According to MACE-MPA-0 (machine-learned potential), La2GaSe [R-3m] has a volume of 29.9 Å³ per atom.
At the r²SCAN level, Ra2TeF2 [I4/mmm] shows a volume of 29.3 Å³ per atom.
According to r2SCAN+D3(BJ), 1T-TiSe2 (+3.6% strain applied along the [11-20] axis) has a volume of 22.2 Å³ per atom. Measurements on unstrained TiSe2 (P-3m1) find a volume of 21.60 Å³/atom (diffraction).
According to r²SCAN, Cd2SiGeP4 [I-4, No. 82] has a volume of 21.8 Å³ per atom.
According to PET-OMat-S (machine-learned potential), LaCoCd5 [P4/mmm, No. 123] has a volume of 24.0 Å³ per atom.
According to HSE06, InAl5As3Sb3 [P3m1, No. 156] has a volume of 27.0 Å³ per atom.
At the r2SCAN+D3(BJ)-ATM level, monoclinic AlNbO4 shows a volume of 11.7 Å³ per atom.
At the MACE-MPA-0+D3(BJ) (machine-learned potential) level, YScCu2O4 [P-3m1, No. 164] shows a volume of 14.1 Å³ per atom.
At the r2SCAN+rVV10 level, Zr2VB4 [Immm, No. 71] (ε_biax = +1.2% in the (001) plane) shows a volume of 11.1 Å³ per atom.
At the PBEsol level, Ir4Sb4Se3S [R3] shows a volume of 19.3 Å³ per atom.
According to r²SCAN, InGa5P3Sb3 [P3m1, No. 156] has a volume of 25.4 Å³ per atom.
At the PBEsol+D3 level, Cd2AsI [I-42d, No. 122] shows a volume of 31.2 Å³ per atom.
According to WC, MgHgSi2As4 [I-4, No. 82] has a volume of 24.0 Å³ per atom.
According to r²SCAN, Mo3AlGa2Sb3 [Fmm2, No. 42] (ε_biax = -1.6% in the (100) plane) has a volume of 16.7 Å³ per atom.
According to mBEEF, Nb3Rh [Pm-3n, No. 223] has a volume of 16.7 Å³ per atom. As measured, it has a volume of 16.73 Å³/atom (diffraction).
At the MACE-MPA-0+D3(BJ) (machine-learned potential) level, Al2Ga2SbAs3 [Pmm2, No. 25] (ε_biax = -0.75% in the (001) plane) shows a volume of 24.0 Å³ per atom.